Simulation summary

Compound & Space group & Case & Method & Remark & Result & observed \\
\hline
NiAg2Cu4 & R3m & - & PBEsol & - & mean atomic volume 12.9 Å³/atom & - \\
Cd6SnSiNF & F-43m & - & PET-MAD-S 1.6 (machine-learned potential) & - & lowest q = 0 optical phonon frequency ν$_{opt}$ (minus sign if imaginary) -76.31 cm-1 & - \\
Rb3KIn4Sb4H4 & R3m & - & HSE06 & - & mean atomic volume 30.6 Å³/atom & - \\
orthorhombic Cs$_{2}$PbF$_{2}$Br$_{2}$Cl$_{2}$ & Fmmm, orthorhombic & - & PBEsol & - & ΔH$_{f}$ -1.68 eV per atom & - \\
TaCo2 & Fd-3m & at 6 GPa & MACE-MPA-0 (machine-learned potential) & - & mean atomic volume 12.5 Å³/atom & TaCo2 (Fd-3m) at ambient pressure: volume = 12.59 Å³/atom (diffraction) \\
hexagonal Mo$_{3}$GaC$_{2}$ & P6$_{3}$/mmc, hexagonal & - & SevenNet-0 (machine-learned potential) & - & bulk modulus B$_{0}$ 240 GPa & - \\
monoclinic Au$_{8}$Ag$_{3}$ & C2/m, monoclinic & (001) in-plane biaxial strain of +1.5% & r2SCAN & - & longest Ag–X distance (X = first-shell neighbor) 2.956 Å; strain perpendicular to the (001) plane -2.256 % & - \\
tetragonal FeCo$_{15}$Ni$_{4}$ & P4/mmm, tetragonal & at 2.5 GPa & r2SCAN & - & relative change in volume ΔV/V$_{0}$ -1.417 % & - \\
triclinic C$_{10}$H$_{10}$Au$_{2}$Cl$_{2}$N$_{2}$O$_{2}$ & P-1, triclinic & - & r2SCAN+D3(BJ) & - & mean atomic volume 12.5 Å³/atom & volume = 12.81 Å³/atom (150 K, diffraction) \\
tetragonal Hg$_{2}$Zn$_{5}$S$_{7}$ & I-4m2, tetragonal & - & HSE06 & - & calculated smallest direct gap 1.744 eV; harmonic average of the effective mass of holes over crystal directions 0.512 m₀ & - \\
orthorhombic Ni$_{3}$O$_{4}$ & Cmmm, orthorhombic & (001) in-plane biaxial strain of +1.5% & PBEsol & - & calculated band gap E$_{g}$ 0.00 eV & - \\
monoclinic elemental nitrogen & P2$_{1}$, monoclinic & at 3 GPa & PET-MAD-S 1.6+D3(BJ) (machine-learned potential) & doubtful & mean atomic volume 15.6 Å³/atom & - \\
Pt4CoNi5 & P4/mmm & - & PBEsol & - & mean atomic volume 12.4 Å³/atom & - \\
tetragonal TiPd$_{5}$Si & P4/mmm, tetragonal & - & HSE06 & - & calculated band gap E$_{g}$ 0.00 eV & - \\
trigonal Sn$_{5}$S$_{2}$Se$_{4}$Te$_{4}$ & P3m1, trigonal & - & r2SCAN+rVV10 & - & mean atomic volume 28.1 Å³/atom & - \\
monoclinic LiAs$_{3}$O$_{8}$ & C2/m, monoclinic & - & r2SCAN & - & ΔH$_{f}$ -1.40 eV per atom & - \\
cubic Sc$_{3}$InO & Pm-3m, cubic & - & HSE06 & - & calculated band gap E$_{g}$ 0.00 eV & - \\
C15 ScIr$_{2}$ & Fd-3m, cubic & - & mBEEF & - & mean atomic volume 16.1 Å³/atom & volume = 16.53 Å³/atom (diffraction) \\
monoclinic Mn$_{3}$IrRhSe$_{8}$ & Cm, monoclinic & at 2 GPa & r2SCAN & not the ground state & net magnetization 0.85 μB/atom & - \\
Sr2CrTaO6 & P4/mcc & - & PBEsol+SOC & not the ground state & net magnetization 0.30 μB/atom & - \\
orthorhombic TiW$_{2}$Al$_{6}$ & C222, orthorhombic & at 3 GPa & r2SCAN & - & unit cell dimension a 4.849 Å; b-axis length 8.374 Å; c lattice constant 6.769 Å; D$_{calc}$ 6.976 g/cm^3; avg. NN distance r$_{NN}$ 2.610 Å; shortest Ti nearest-neighbour distance 2.697 Å & - \\
Fe2Se3 & R-3 & spins alternating (10-10) planes & PBEsol & - & D$_{calc}$ 7.223 g/cm^3; avg. NN distance r$_{NN}$ 2.353 Å & - \\
monoclinic HfSnS$_{3}$Se & Cm, monoclinic & ε_[010] = -1.6%, uniaxial & rev-vdW-DF2 & - & mean atomic volume 23.5 Å³/atom & - \\
Cd3S2Te & P63mc & - & LDA & doubtful: it includes the strain energy of another functional's geometry & ΔH$_{f}$ -0.51 eV per atom & - \\
OI-hafnium dioxide & - & - & DD-r2SCANH & - & calculated smallest direct gap 6.768 eV & HfO2 (phase not stated): smallest direct gap = 5.9 eV \\
cubic SrBaHfVO$_{6}$ & F-43m, cubic & moments aligned ferromagnetically & PBEsol & - & density of states N(E) averaged over approximately E$_{F}$ ± 0.4 eV 0.308 states/eV per atom; spin polarization P close to the Fermi level 82.34 %; highest spin moment of any atom 0.905 Bohr magnetons & - \\
tetragonal Y$_{4}$FeZn$_{3}$ & P4/mmm, tetragonal & - & PBEsol & - & polycrystalline shear wave velocity 2.237 km s⁻¹; elastic Debye temperature θ$_{D}$ 269.9 K & - \\
tetragonal PdInSn & P4mm, tetragonal & at 4 GPa & PBEsol & - & mean atomic volume 19.7 Å³/atom & - \\
MnRh5 & Cmmm & - & LAK & doubtful & density of states N(E) averaged over approximately E$_{F}$ ± 0.2 eV 1.008 states/eV per atom; spin polarization P close to the Fermi level 24.96 %; highest spin moment of any atom 3.818 Bohr magnetons & - \\
tetragonal MgBePb$_{2}$P$_{4}$ & I-4, tetragonal & - & HSE06 & - & calculated band gap E$_{g}$ 0.93 eV & - \\
tetragonal Zr$_{3}$Au$_{2}$In & P4/mmm, tetragonal & - & r2SCAN & - & ΔH$_{f}$ -0.51 eV per atom & - \\
tetragonal Ba$_{2}$Ca$_{2}$PBiS & I4mm, tetragonal & - & SOGGA & - & mean atomic volume 32.2 Å³/atom & - \\